Task: estimate the MACE-MPA-0 (machine-learned potential) result for Fe7Pt (Cmmm, no. 65).
Answer: compression modulus 200 GPa

Task: estimate the optB88-vdW result for GeSeSnTe (Pmn21, no. 31).
Answer: compression modulus 23 GPa

Q: What does PET-OMat-S (machine-learned potential) give for C5Nb4Ta (R-3m, no. 166)?
A: The compression modulus is 290 GPa.

Task: estimate the PBE result for CdSe2Zn (P3m1, no. 156).
Answer: compression modulus 48 GPa

Task: estimate the MACE-MPA-0 (machine-learned potential) result for zinc-blende InSb (F-43m).
Answer: compression modulus 40 GPa
In the lab, it shows a bulk modulus of 47 GPa (zincblende).

Q: What does PET-MAD-S 1.6+D3(BJ) (machine-learned potential) give for LiBiTeO6 (Imma)?
A: The compression modulus is 88 GPa.

Task: estimate the MACE-MPA-0 (machine-learned potential) result for As3O8Y (Cm, no. 8).
Answer: compression modulus 71 GPa

Q: What does PBE give for CuIrW2 (Pmm2, no. 25)?
A: The compression modulus is 283 GPa.

Task: estimate the SevenNet-l3i5 (machine-learned potential) result for Ni4Ge3Si3 (P-6m2).
Answer: compression modulus 148 GPa

Task: estimate the Stillinger-Weber (force field) result for Cd5HgSe2Te4 (P3m1).
Answer: compression modulus 46 GPa

Q: What does GFN1-xTB (tight binding) give for TaWMo2Se8 (Pmm2)?
A: The compression modulus is 51 GPa.

Q: What does r2SCAN+D3(BJ) give for rock-salt SrSe (Fm-3m)?
A: The compression modulus is 47 GPa.
In experiments on SrSe (Fm-3m), the bulk modulus is 45.2 GPa (powder).

Task: estimate the PET-MAD-S 1.6 (machine-learned potential) result for L12 Cu3Pt.
Answer: compression modulus 172 GPa

Q: What does SevenNet-l3i5 (machine-learned potential) give for CdGa3MgO8Sc (R3m, no. 160)?
A: The compression modulus is 151 GPa.

Q: What does MACE-MPA-0 (machine-learned potential) give for AlO6Sc2Ti (R32, no. 155)?
A: The compression modulus is 148 GPa.

Task: estimate the PET-OMat-S (machine-learned potential) result for BrIn2Ni3P (R3m, no. 160).
Answer: compression modulus 69 GPa

Task: estimate the PET-MAD-S 1.6 (machine-learned potential) result for La2SbF2Cl (P4mm) (remark: doubtful: the cell is unstable against strain in DFT).
Answer: compression modulus 72 GPa

Q: What does LDA give for GaSb?
A: The compression modulus is 53 GPa.
As measured, it has a bulk modulus of 57 GPa (zincblende).

Q: What does PET-OMat-S (machine-learned potential) give for WZ InP?
A: The compression modulus is 58 GPa.
In experiments on InP (F-43m), the bulk modulus is 72.9 GPa.

Q: What does MACE-MPA-0 (machine-learned potential) give for Al4Rh (R-3m, no. 166)?
A: The compression modulus is 93 GPa.

Q: What does SevenNet-0 (machine-learned potential) give for CuNa2O6Si2 (P21/c, no. 14)?
A: The compression modulus is 40 GPa.

Task: estimate the PET-OMAD-S (machine-learned potential) result for HfN3Zr2 (P-3m1, no. 164).
Answer: compression modulus 250 GPa

Task: estimate the MACE-MPA-0 (machine-learned potential) result for Hf4Si5Ti4 (Cmmm, no. 65) (remark: doubtful: it relaxed to a cell whose proportions differ from the given one's by over 8%).
Answer: compression modulus 111 GPa

Q: What does PET-OMat-S (machine-learned potential) give for Al3As4B (P-43m, no. 215)?
A: The compression modulus is 76 GPa.